According to revPBE, CsCl-type AlFe has a density of states N(E) averaged over approximately EF ± 0.2 eV of 1.052 states/eV per atom, a mean Fermi velocity ⟨vF⟩ of 3.279 10⁵ m/s, a spin polarization P close to the Fermi level of -73.14 % and a largest local magnetic moment (spin contribution) of 0.706 μB. Experimentally, AlFe (Pm-3m) has an ordered moment of 0 μB (for Fe). According to DFT-LDA, Ag3SBr (R3) has a computed bandgap of 0.60 eV. As measured, Ag3SBr (cubic anti-perovskite, Pm-3m) has a band gap of 0.97 eV (film, photothermal deflection spectroscopy). At the GGA-PBEsol level, SiSn (P6_3/mmc) shows a bulk modulus K of 70 GPa. At the rSCAN level, Sn2Si2CGe3 (Amm2) shows a density of states N(E) averaged over approximately EF ± 0.2 eV of 0.138 states/eV per atom. According to MACE-MPA-0+D3(BJ) (machine-learned potential), ZnHg2STe2 (P3m1) has a cell volume per atom of 29.9 Å³/atom. At the GGA-PBE level, a sheet of Ge2TeSe (+2% uniaxial strain along a shortest lattice vector, other dimensions held) (remark: doubtful: the k-points may have missed a band edge, or a crossing of bands) shows an electron effective mass of 0.29 m_0. According to GGA-PBE, InAlGa2O6 (R3) (biaxially strained by -3% in the (0001) plane, cell otherwise fixed) has an average distance from each atom to its closest neighbor of 1.913 Å, a shortest Ga–X distance (X in the first shell) of 1.911 Å and a longest Ga–X distance (X = first-shell neighbor) of 2.070 Å. According to GGA-PBEsol, B32 InLi has a ΔHf of -0.30 eV per atom.